{"compound": "TiPt3SSe7", "space_group": "Pm", "system": "at 3 GPa", "method": "r²SCAN+D3(BJ)", "longest distance from Se to its first shell of neighbours [Å]": 2.703, "change in volume [%]": -7.388}
{"compound": "WMoSe6", "space_group": "P4/mmm", "method": "revTPSS", "density of states within about 0.2 eV of the Fermi level [states/eV per atom]": 0.767}
{"compound": "NbO6Rb2Ta", "space_group": "Pmm2, #25", "system": "at 20 GPa", "method": "GW (G₀W₀@PBE)", "calculated band gap [eV]": 2.9}
{"compound": "PtS6TiZr", "system": "ultrathin sheet", "method": "DFT (r2SCAN)", "hole mass (harmonic mean over directions) [m_e]": 0.452}
{"compound": "Co2MnNi", "space_group": "Pmma, #51", "system": "+2% uniaxial strain along [010], other dimensions held", "method": "DFT-PBE", "calculated band gap [eV]": 0.0}
{"compound": "AlAsInSb", "space_group": "P3m1, #156", "method": "DFT-PBE", "lattice constant a [Å]": 4.381, "lattice constant c [Å]": 7.185, "density [g/cm³]": 4.707, "mean distance to the nearest neighbour [Å]": 2.591}
{"compound": "AuC2N2Na", "space_group": "R-3, #148", "system": "+1% biaxial strain in the (0001) plane", "method": "SevenNet-l3i5 (machine-learned potential)", "energy relative to the unstrained cell [meV/atom]": 0.265, "mean in-plane stress, positive in tension [GPa]": 0.228}
{"compound": "HfN4NbTi2", "space_group": "Pmm2, #25", "method": "DFT-PBEsol", "formation energy [eV/atom]": -2.0}
{"compound": "CdMgO3Zn", "space_group": "P3m1, #156", "system": "+1.5% uniaxial strain along [1-100], other dimensions held", "method": "WC", "electron effective mass [m_e]": 0.18}
{"compound": "As3In5N2", "space_group": "C2, #5", "system": "-0.5% biaxial strain in the (001) plane", "method": "DFT-PBEsol", "energy relative to the unstrained cell [meV/atom]": 0.408, "mean in-plane stress, positive in tension [GPa]": -0.582}
{"compound": "Ag2Cu4Ni", "space_group": "I4mm, #107", "method": "DFT (r2SCAN)", "remark": "doubtful: it includes the strain energy of another functional's geometry", "formation energy [eV/atom]": 0.1}
{"compound": "CMoNZr", "space_group": "P4/mmm, #123", "method": "DFT-PBEsol", "formation energy [eV/atom]": -0.8}
{"compound": "Li2Nb3S6Te", "space_group": "Amm2, #38", "method": "PET-OMAD-S (machine-learned potential)", "volume [Å³/atom]": 19}
{"compound": "Cd4SSe2Te", "space_group": "P3m1, #156", "method": "PET-OMat-S (machine-learned potential)", "shear modulus (Hill average) [GPa]": 15.78, "Young's modulus (Hill average) [GPa]": 42.19, "elastic constant C11 [GPa]": 64.90, "elastic constant C12 [GPa]": 35.10, "elastic constant C13 [GPa]": 28.39, "elastic constant C33 [GPa]": 75.13}
{"compound": "Ca2GeHg3", "space_group": "R-3m, #166", "method": "DFT-PBEsol", "volume [Å³/atom]": 24}
{"compound": "KNbO3", "space_group": "Pm-3m, #221", "system": "+1% biaxial strain in the (001) plane", "method": "DFT-PBEsol", "energy relative to the unstrained cell [meV/atom]": 3.344, "mean in-plane stress, positive in tension [GPa]": 4.441}
{"compound": "MoTe2", "space_group": "Pa-3, #205", "expt.": "MoTe2 (P63/mmc): volume 24.96 Å³/atom (diffraction)", "method": "DFT-PBE", "volume [Å³/atom]": 26}
{"compound": "α-Ag3O4V", "method": "r²SCAN+rVV10", "hole mass (harmonic mean over directions) [m_e]": 1.254}
{"compound": "defect chalcopyrite CdGa2Se4", "space_group": "I-4", "method": "DFT (r2SCAN)", "hole mass (harmonic mean over directions) [m_e]": 0.363}
{"compound": "Sc3GaO6", "space_group": "R3", "method": "DFT (LDA)", "formation energy [eV/atom]": -3.6}
{"compound": "Al2Ga4P3Sb3", "space_group": "P-4m2, #115", "system": "+2.4% uniaxial strain along [110]", "method": "SevenNet-0 (machine-learned potential)", "energy relative to the unstrained cell [meV/atom]": 1.913, "uniaxial stress, positive in tension [GPa]": 1.052}
{"compound": "Al4CuNi3", "space_group": "P4/mmm, #123", "method": "SevenNet-0 (machine-learned potential)", "bulk modulus [GPa]": 141}
{"compound": "AlAs4In2Sc", "space_group": "P3m1, #156", "method": "DFT-PBEsol", "formation energy [eV/atom]": -0.4}
{"compound": "SnGeSe4", "space_group": "P-3m1", "method": "SevenNet-l3i5 (machine-learned potential)", "remark": "doubtful: it includes the strain energy of another functional's geometry", "formation energy [eV/atom]": -0.2}